Calculated properties

With PBEsol, we obtain for BaSbH (space group P1) a lattice constant a of 5.364 Å, a lattice constant b of 5.447 Å, a lattice constant c of 6.540 Å, a density of 5.192 g/cm³, a mean distance to the nearest neighbour of 2.135 Å and a shortest distance from Sb to its first shell of neighbours of 2.690 Å.
Calculations on MgCdPbHgSe4 (space group I-4) with HSE06 yield a lattice constant a of 6.281 Å, a lattice constant c of 12.54 Å, a density of 5.777 g/cm³, a mean distance to the nearest neighbour of 2.659 Å, a shortest distance from Se to its first shell of neighbours of 2.594 Å and a longest distance from Se to its first shell of neighbours of 2.936 Å.
With r2SCAN, we obtain for Ba$_{4}$Ga (space group I4/m) a lattice constant a of 11.01 Å, a lattice constant c of 4.220 Å, a density of 4.016 g/cm³ and a mean distance to the nearest neighbour of 3.466 Å.
Calculations on BiPTe$_{2}$S$_{4}$ (space group P1) with PBEsol yield a lattice constant a of 4.254 Å, a lattice constant b of 5.497 Å, a lattice constant c of 9.591 Å, a density of 4.739 g/cm³, a mean distance to the nearest neighbour of 2.310 Å and a shortest distance from Te to its first shell of neighbours of 2.434 Å.
Calculations on C$_{6}$H$_{3}$F$_{3}$ (space group C2/c) (pressurized to 4.5 GPa) with r2SCAN+D3(BJ) yield a lattice constant a of 7.398 Å, a lattice constant b of 10.48 Å, a lattice constant c of 6.065 Å, a density of 2.096 g/cm³, a mean distance to the nearest neighbour of 1.205 Å and a shortest distance from H to its first shell of neighbours of 1.073 Å. Experimentally, C6H3F3 (C2/c) has a = 7.424, b = 11.59, c = 7.047 Å (single crystal, 233 K, single-crystal X-ray diffraction, on the paper's own axes).
With PBEsol, we obtain for bcc elemental iron (space group Im-3m) (uniaxially strained by -2.4% along [111]) a lattice constant a of 2.774 Å, a density of 8.691 g/cm³, a mean distance to the nearest neighbour of 2.354 Å, a shortest distance from Fe to its first shell of neighbours of 2.354 Å, a longest distance from Fe to its first shell of neighbours of 2.419 Å and a mean transverse strain of 0.629 %. In experiments on unstrained Fe (bcc, Im-3m), a = 2.86 Å (298 K). In experiments on unstrained Fe (α, Im-3m), the density is 7.87 g/cm³.
Calculations on TlCrF$_{6}$ (space group R-3) with PBEsol yield a lattice constant a of 5.115 Å, a lattice constant c of 14.22 Å, a density of 5.727 g/cm³, a mean distance to the nearest neighbour of 1.932 Å, a shortest distance from F to its first shell of neighbours of 1.894 Å and a longest distance from F to its first shell of neighbours of 1.894 Å.
Calculations on W$_{2}$Ru$_{5}$ (space group R-3m) (under biaxial strain of +2.4% in the (0001) plane) with r2SCAN yield a lattice constant a of 2.791 Å, a lattice constant c of 45.93 Å, a density of 14.04 g/cm³, a mean distance to the nearest neighbour of 2.689 Å, a shortest distance from W to its first shell of neighbours of 2.693 Å and a longest distance from W to its first shell of neighbours of 2.791 Å.
With HSE06, we obtain for Cd4MgHgSe4Te2 (space group Pmm2) (at 1.5 GPa) a lattice constant a of 4.396 Å, a lattice constant b of 4.400 Å, a lattice constant c of 18.47 Å, a density of 5.790 g/cm³, a mean distance to the nearest neighbour of 2.657 Å and a shortest distance from Cd to its first shell of neighbours of 2.646 Å.
With HSE06+D3, we obtain for C$_{2}$H$_{4}$S$_{2}$ (space group Pna2$_{1}$) a lattice constant a of 12.64 Å, a lattice constant b of 4.151 Å, a lattice constant c of 8.875 Å, a density of 1.315 g/cm³, a mean distance to the nearest neighbour of 1.274 Å and a shortest distance from C to its first shell of neighbours of 1.089 Å.
Calculations on Nb$_{2}$WCo$_{4}$Ag (space group Pmmm) (uniaxially strained by -3% along [100]) with r2SCAN yield a lattice constant a of 3.617 Å, a lattice constant b of 3.868 Å, a lattice constant c of 7.617 Å, a density of 11.12 g/cm³, a mean distance to the nearest neighbour of 2.545 Å and a shortest distance from Co to its first shell of neighbours of 2.489 Å.
With r2SCAN, we obtain for Rb$_{2}$KAg$_{3}$Sb$_{2}$ (space group R-3m) (under biaxial strain of +2% in the (10-10) plane) a lattice constant a of 6.290 Å, a lattice constant c of 23.37 Å, a density of 4.742 g/cm³, a mean distance to the nearest neighbour of 3.109 Å, a shortest distance from Rb to its first shell of neighbours of 3.642 Å and a longest distance from Rb to its first shell of neighbours of 4.121 Å.
Calculations on La$_{9}$Co$_{2}$NiBi$_{3}$ (space group P-3m1) (uniaxially strained by +1.2% along [1-100]) with r2SCAN yield a lattice constant a of 7.604 Å, a lattice constant c of 9.352 Å, a density of 7.379 g/cm³, a mean distance to the nearest neighbour of 2.805 Å, a shortest distance from Co to its first shell of neighbours of 2.595 Å and a longest distance from Co to its first shell of neighbours of 2.825 Å.
With r2SCAN, we obtain for CdZn4Se4Te (space group R3m) a lattice constant a of 4.113 Å, a lattice constant c of 51.13 Å, a density of 5.435 g/cm³ and a mean distance to the nearest neighbour of 2.496 Å.
Calculations on AsS (space group C2/c) with HSE06+D3 yield a lattice constant a of 10.34 Å, a lattice constant b of 9.100 Å, a lattice constant c of 9.409 Å, a density of 3.294 g/cm³, a mean distance to the nearest neighbour of 2.223 Å and a β of the conventional cell of 103.0 °. When it is measured, a = 9.962, b = 9.313, c = 8.871 Å (beta (high-temperature polymorph), monoclinic C2/c, single crystal, single-crystal X-ray diffraction, on the paper's own axes). When AsS (pararealgar, P21/c) is measured, the density is 3.5 g/cm³ (from X-ray cell).
Calculations on BaSrZr$_{2}$O$_{6}$ (space group Imm2) (uniaxially strained by +2% along [100]) with r2SCAN yield a lattice constant a of 6.011 Å, a lattice constant b of 8.266 Å, a lattice constant c of 5.868 Å, a density of 5.734 g/cm³, a mean distance to the nearest neighbour of 2.208 Å and a shortest distance from O to its first shell of neighbours of 2.088 Å.
With r2SCAN, we obtain for Ir$_{3}$Si$_{2}$ (space group P-3m1) a lattice constant a of 3.985 Å, a lattice constant c of 5.155 Å, a density of 14.82 g/cm³, a mean distance to the nearest neighbour of 2.415 Å, a shortest distance from Si to its first shell of neighbours of 2.386 Å and a longest distance from Si to its first shell of neighbours of 2.739 Å. Experimentally, Ir3Si2 (hexagonal, P63/mmc) has a density of 15.22 g/cm³.
Calculations on BaTa$_{4}$O$_{6}$ (space group P4/mmm) with r2SCAN yield a lattice constant a of 4.187 Å, a lattice constant c of 8.193 Å, a density of 11.06 g/cm³ and a mean distance to the nearest neighbour of 2.166 Å.
Calculations on HfZr$_{6}$N$_{7}$ (space group R-3m) (pressurized to 3 GPa) with r2SCAN yield a lattice constant a of 3.220 Å, a lattice constant c of 55.45 Å, a density of 8.242 g/cm³, a mean distance to the nearest neighbour of 2.272 Å, a shortest distance from Hf to its first shell of neighbours of 2.240 Å and a longest distance from Hf to its first shell of neighbours of 2.240 Å.
With r2SCAN+D3(BJ), we obtain for C13H10N4S5 (space group C2) (at 1 GPa) a lattice constant a of 20.05 Å, a lattice constant b of 5.553 Å, a lattice constant c of 6.627 Å, a density of 1.740 g/cm³, a mean distance to the nearest neighbour of 1.233 Å and a shortest distance from N to its first shell of neighbours of 1.019 Å.
With HSE06, we obtain for Li$_{2}$ThBi$_{2}$ (space group P-3m1) (pressurized to 3 GPa) a lattice constant a of 4.538 Å, a lattice constant c of 7.398 Å, a density of 8.354 g/cm³, a mean distance to the nearest neighbour of 2.861 Å, a shortest distance from Li to its first shell of neighbours of 2.776 Å and a longest distance from Li to its first shell of neighbours of 3.230 Å.
Calculations on alpha-wolfram (uniaxially strained by -1.5% along [111]) with r2SCAN yield a lattice constant a of 3.166 Å, a density of 19.25 g/cm³, a mean distance to the nearest neighbour of 2.706 Å, a shortest distance from W to its first shell of neighbours of 2.706 Å, a longest distance from W to its first shell of neighbours of 2.753 Å and a mean transverse strain of 0.414 %. Experimentally, unstrained W (Im-3m) has a density of 19.25 g/cm³ (near STP). Experimentally, unstrained W (bcc, Im-3m) has a = 3.17 Å.
Calculations on Au5In2Sn2 (space group P-3m1) (at 2 GPa) with PBEsol yield a lattice constant a of 4.313 Å, a density of 12.89 g/cm³, a mean distance to the nearest neighbour of 2.792 Å, a shortest distance from Au to its first shell of neighbours of 2.741 Å and a change in volume of -2.714 %.
With r2SCAN, we obtain for Ni$_{5}$Sn (space group Cmmm) (under biaxial strain of +2% in the (001) plane) a lattice constant a of 3.750 Å, a lattice constant b of 10.82 Å, a lattice constant c of 3.547 Å, a density of 9.507 g/cm³, a mean distance to the nearest neighbour of 2.474 Å and a shortest distance from Ni to its first shell of neighbours of 2.422 Å.